[optB88-vdW] cubic TiTa2Mo (Fm-3m): lowest optical phonon at the zone centre (negative if imaginary) = 109.8 cm⁻¹
[DFT (PBEsol)] cubic ScIrCu6 (Fm-3m): volume = 12.7 Å³/atom
[r2SCAN meta-GGA] Ge2BiSbSe5 (Cm): lowest optical phonon at the zone centre (negative if imaginary) = -71.65 cm⁻¹
[r2SCAN meta-GGA] tetragonal InGaAsSb (P4mm): resistivity times mean free path, ρλ (in the basal plane) = 11.99 10⁻¹⁶ Ω m², resistivity times mean free path, ρλ (along c) = 63.17 10⁻¹⁶ Ω m²
[rVV10] monoclinic TaOI2 (C2/m): volume = 27.4 Å³/atom; vs experimental value: volume 26.61 Å³/atom (293 K, diffraction)
[r2SCAN meta-GGA] orthorhombic MnCo2Al3 (Cmmm) (remark: not the ground state): computed band gap = 0.00 eV
[DD-RSH-CAM] tetragonal InAl2P3 (I-4m2), external pressure of 2 GPa: computed band gap = 2.25 eV
[DFT (PBEsol)] hexagonal NaAlAsH (P63mc): energy of formation = -0.41 eV/atom